DFT results

DFT (PBEsol) predicts that Al2In2SbTe3 (space group Imm2, orthorhombic) has a density of states within about 0.2 eV of the Fermi level of 0.345 states/eV per atom.

DFT-LDA predicts that GeWS2Se2 (space group P-3m1, trigonal) has a computed band gap of 0.00 eV.

HISS gives C4H4O2 (space group P21) a mean electron mass of 1.68 m_e.

RPA@r2SCAN predicts that HfPdNiGa (space group F-43m, cubic) has an energy of formation of -0.61 eV/atom.

PET-OMat-S (machine-learned potential) gives WTa2Co (space group R-3m, rhombohedral) a lowest optical phonon at the zone centre (negative if imaginary) of -54.04 cm⁻¹.

DFT (PBEsol) predicts that Fe5GaAl2 (space group I4/mmm, tetragonal) has a density of states within about 0.4 eV of the Fermi level of 1.035 states/eV per atom, a spin polarisation near the Fermi level of -28.38 % and a largest spin moment on one atom of 2.173 μB.

DFT (PBEsol) gives Fe4Rh (space group I4/m, tetragonal) a density of states within about 0.2 eV of the Fermi level of 0.882 states/eV per atom, a spin polarisation near the Fermi level of 11.64 %, a largest spin moment on one atom of 2.541 μB, a magnetocrystalline anisotropy per volume (positive for an easy axis) of 0.759 MJ/m³ and an orbital moment of the most magnetic element of 0.057 μB.

r2SCAN meta-GGA gives Ir3Ge4 (space group R-3m, rhombohedral) an energy of formation of -0.25 eV/atom.

GAM gives K5PdAgO2 (space group P4/mmm, tetragonal) a bulk modulus of 19 GPa.

HSE06+D3(BJ) predicts that C6H8N8S8 (space group C2/m) (at 3 GPa) has a volume of 11.6 Å³/atom.

MACE-MPA-0 (machine-learned potential) predicts that Co2PtSiGe (space group Amm2, orthorhombic) (under an applied pressure of 6 GPa) has a volume of 13.7 Å³/atom.

DFT-LDA predicts that Ir4Zn3Sn (space group I4/mmm) has a density of states within about 0.2 eV of the Fermi level of 0.252 states/eV per atom, a shear modulus (Hill average) of 98.63 GPa, a Young's modulus (Hill average) of 261.3 GPa, an elastic constant C11 of 393.4 GPa, an elastic constant C12 of 147.6 GPa and an elastic constant C13 of 200.6 GPa.

MGGAC gives CuScSe2 (space group P3m1, trigonal) a hole mass (harmonic mean over directions) of 0.477 m_e.

SOGGA gives Ag2GeS3 (space group Cc, monoclinic) (remark: doubtful: it includes the strain energy of another functional's geometry) an energy of formation of -0.21 eV/atom. As measured, Ag2GeS3 (Cmc21) has a formation enthalpy of -198 kJ/mol, or -0.342 eV/atom (298 K, EMF).

vdW-DF2 predicts that GeC2P4 (space group Pn-3m, cubic) has a computed band gap of 0.00 eV.

AM05 gives Hg5Se4Te (space group R3m, rhombohedral) ((0001)-plane biaxial strain: +3%) a volume of 32.3 Å³/atom.

DFT (PBEsol) predicts that β-Si3N4 (space group P63/m) (-2.4% uniaxial strain along [0001]) has a volume of 10.3 Å³/atom. In experiments on unstrained Si3N4 (P63/m), the volume is 10.39 Å³/atom (150 K, diffraction).

HSE06 hybrid DFT gives Hf3Zr6Ti3Fe2Se4 (space group P31m) (at 3 GPa) a computed band gap of 0.00 eV.

DFT (PBEsol) gives In6AlP3As4 (space group R3m) an energy of formation of -0.08 eV/atom.

HSE06+D3 gives skippenite (Bi2Se2Te) (+3.6% [0001] uniaxial strain) a lattice constant a of 4.200 Å, a lattice constant c of 31.21 Å, a density of 7.352 g/cm³, a mean distance to the nearest neighbour of 2.928 Å, a shortest distance from Bi to its first shell of neighbours of 2.853 Å and a longest distance from Bi to its first shell of neighbours of 3.227 Å. When unstrained Bi2Se2Te (skippenite, R-3m) is measured, the density is 7.94 g/cm³ (calculated from X-ray cell). When unstrained Bi2Se2Te (tetradymite-type, R-3m) is measured, a = 4.183, c = 29.137 Å.

rSCAN gives NaLiRaSnSe4 (space group I-4, tetragonal) ((001)-plane biaxial strain: -2.4%) a computed smallest direct gap of 2.392 eV.

TASK predicts that Mg2Mn4Se4TeS (space group Cm) has a net moment of 1.67 μB/atom.

BEEF-vdW predicts that Mg2Pt4AlGa3 (space group Fmm2, orthorhombic) has a density of states within about 0.4 eV of the Fermi level of 0.357 states/eV per atom.

DFT (PBEsol) gives BaGe3O4 (space group P-62c, hexagonal) a computed smallest direct gap of 2.063 eV.

r2SCAN meta-GGA predicts that KHgN3O6 (space group R3) has an elastic constant C13 of 24.21 GPa, an elastic constant C33 of 30.85 GPa, an elastic constant C44 of 13.24 GPa, a Poisson's ratio (Hill average) of 0.374, a longitudinal speed of sound in a polycrystal of 3.131 km/s and a transverse speed of sound in a polycrystal of 1.403 km/s.

r2SCAN meta-GGA predicts that SnGe2SiO8 (space group Cmmm) (+1.6% uniaxial strain along [010], other dimensions held) has a mean electron mass of 0.27 m_e.

DFT (PBEsol) predicts that Ni2Ag2In5Bi (space group P3m1, trigonal) ((0001)-plane biaxial strain: -3%) has a mean in-plane stress, positive in tension of -3.294 GPa.

DFT (PBEsol) gives VNiBi (space group P6_3/mmc, hexagonal) (remark: not the ground state) a computed band gap of 0.00 eV.

PET-OMat-S (machine-learned potential) gives Li3BiSe4 (space group I-42m, tetragonal) a lowest optical phonon at the zone centre (negative if imaginary) of 45.53 cm⁻¹.

PBEsol+DMFT predicts that Zn2MnWO6 (space group P2_1/c, monoclinic) has a computed band gap of 1.74 eV.

DFT (PBEsol) predicts that HfTiZr2Pt2Si6 (space group Cm, monoclinic) has an energy of formation of -0.69 eV/atom.

HSEsol gives LaCu2Ga2 (space group P4/nmm, tetragonal) a computed band gap of 0.00 eV.